{"formula": "rock-salt KF", "xc": "PET-OMat, harmonic, on a structure that the potential relaxed and DFT didn't", "remark": "without LO-TO splitting", "highest zone-center phonon [cm-1]": 169, "observed": "highest zone-centre phonon = 185.8 cm⁻¹"}
{"formula": "PdSe", "sg": "P4₂/mbc", "case": "structure relaxed at the r²SCAN level", "xc": "HSE06 with spin-orbit coupling", "calculated band gap [eV]": 0.86, "observed": "PdSe (B34, P42/m): band gap = 0.2 eV (polycrystal, thermal gap, n-type)"}
{"formula": "InCdCsTe₃", "sg": "C2/c", "xc": "B3LYP", "formation energy [eV/atom]": -0.85}
{"formula": "VNaSi₂O₆", "sg": "C2/c", "xc": "r²SCAN+rVV10", "volume [Å³/atom]": 10.6, "observed": "volume = 10.67 Å³/atom (diffraction)"}
{"formula": "CaCu5-type Ni₅La", "xc": "BEEF-vdW", "isotropic shear modulus [GPa]": 55.5, "isotropic Young's modulus [GPa]": 145, "isotropic Poisson's ratio": 0.306, "elastic constant C11 [GPa]": 189, "elastic constant C12 [GPa]": 97.7, "elastic constant C13 [GPa]": 78.8, "observed": "shear modulus = 62.34 GPa (polycrystal, 0 K, resonant ultrasound), Young's modulus = 162.8 GPa (0 K, resonant ultrasound), Poisson's ratio = 0.31 (ultrasound), C11 = 190 GPa (hexagonal), C12 = 96.9 GPa (hexagonal), C13 = 84.8 GPa (hexagonal)"}
{"formula": "beta-AlK₃F₆", "xc": "PBEsol", "volume [Å³/atom]": 15.2}
{"formula": "W₂BiSmO₉", "sg": "Pnma", "xc": "r²SCAN+rVV10, corrected for spin-orbit coupling", "remark": "4f levels left out", "calculated least direct gap [eV]": 3.50}
{"formula": "ZrI3", "sg": "Pmmn", "xc": "r²SCANh", "lattice constant a [Å]": 6.707, "lattice constant b [Å]": 13.118, "lattice constant c [Å]": 7.587, "observed": "a = 6.679, b = 12.594, c = 7.292 Å (293 K, diffraction, on the paper's own axes)"}
{"formula": "rock-salt CaO", "sg": "Fm-3m", "xc": "MS2", "longitudinal speed of sound [km/s]": 8.11, "transverse speed of sound [km/s]": 4.90, "Debye temperature [K]": 673, "observed": "longitudinal speed of sound = 8.12 km/s (rock salt, polycrystal), transverse speed of sound = 4.932 km/s (rock salt, 298 K, Hill average of single-crystal constants, ultrasonic pulse), Debye temperature = 674.9 K (rock salt, 298 K, from elastic constants, Hill average, pulse ultrasonics)"}
{"formula": "Bi2MnTe4", "sg": "R-3m", "xc": "r²SCANh", "formation energy [eV/atom]": -0.39}
{"formula": "rock-salt RbH", "xc": "PET-OMat (a learned potential that was trained on PBE), at its own relaxed structure and not DFT's", "volume [Å³/atom]": 27.7, "observed": "volume = 27.35 Å³/atom (298 K, diffraction)"}
{"formula": "rock-salt BaS", "sg": "Fm3̄m", "xc": "HSE06", "calculated least direct gap [eV]": 3.26, "observed": "smallest direct gap = 3.94 eV (NaCl type, single crystal, 2 K, direct gap at X point)"}
{"formula": "CeMoO4Cl", "sg": "Pc", "xc": "MS2", "magnetic moment [μB/atom]": 0.14}
{"formula": "SnSr₂S₃F₂", "sg": "Pnma", "xc": "HSE06, corrected for spin-orbit coupling", "formation energy [eV/atom]": -2.30}
{"formula": "C54 TiSi₂", "xc": "r²SCANh", "volume [Å³/atom]": 13.8, "observed": "volume = 14.14 Å³/atom (diffraction)"}
{"formula": "orthorhombic CuGeO3", "sg": "Pmma", "case": "on the r2SCAN structure", "xc": "HSE06", "remark": "on the structure from r²SCAN", "electronic permittivity": 3.38, "observed": "electronic permittivity = 3 (along y)"}